First-principles data

ordered Sr0.5Ca0.5NiAs (P-3m1) was studied in r2SCAN meta-GGA, where its volume equals 20.4 Å³ per atom.
Within r2SCAN meta-GGA, ordered Sc3GeTe0.5S1.5 (C2/m) is found to have a volume of 20.2 Å³ per atom.
Within r2SCAN+rVV10, Cs2La2CeS6 (C2/m) is found to have a volume of 34.1 Å³ per atom.
Ir4SrSi3 (P4/mmm) was studied in r2SCAN meta-GGA, where its volume equals 16.6 Å³ per atom.
Within r2SCAN meta-GGA, InNa3K2O4 (Pnnm) is found to have a volume of 16.5 Å³ per atom. In the lab, it shows a volume of 16.69 Å³/atom (diffraction).
Within r2SCAN meta-GGA, AuBa4 (I41/amd) is found to have a volume of 53.5 Å³ per atom.
SnCoY4 (C2/c) was studied in r2SCAN meta-GGA, where its volume equals 27.3 Å³ per atom.
YPrCl3 (C2/m) was studied in r2SCAN+rVV10, where its volume equals 27.4 Å³ per atom.
Ga2Ni3Mn (P-3m1) was studied in r2SCAN meta-GGA, where its volume equals 12.0 Å³ per atom.
CeLi2Se2S (Cmmm) was studied in r2SCAN meta-GGA, where its volume equals 23.9 Å³ per atom.
Within r2SCAN+rVV10, ordered SeI0.5Br0.5 (C2/c) is found to have a volume of 36.2 Å³ per atom.
B2 PtHf (Pm-3m) was studied in r2SCAN meta-GGA, where its volume equals 18.2 Å³ per atom. In experiments on PtHf (Pm-3m), the volume is 16.85 Å³/atom (diffraction).